Computed values

At the DFT-r2SCAN level, Sc₈P₃S₄ in C2/m, monoclinic shows a volume-normalised absorption cross-section of a small spherical particle in water over 400–700 nm of 22 μm²/μm³ and a volume-normalised absorption cross-section of a small spherical particle in water over 700–1350 nm of 12 μm²/μm³.
At the DFT-r2SCAN level, Pd2Sn8Sb in P1 shows a Pd 4d contribution to N(EF) in states per eV per Pd atom of 0.17, a Sn 5s contribution to N(EF) in states per eV per Sn atom of 0.080, a Sn 5p contribution to N(EF) in states per eV per Sn atom of 0.30, a Sb 5s contribution to N(EF) in states per eV per Sb atom of 0.050 and a Sb 5p contribution to N(EF) in states per eV per Sb atom of 0.41.
At the DFT-r2SCAN level, Tb(IO₃)₃ in P2₁/c, monoclinic shows a volume per atom of 15.2 Å^3/atom. In the lab, it shows a volume of 15.23 Å³/atom (diffraction).
According to DFT-r2SCAN, La₃Ir₂Zn₄ in C2/m, monoclinic has a real relative permittivity (n² − k²) at 633 nm of -3.6 and an ε2 at 633 nm of 14.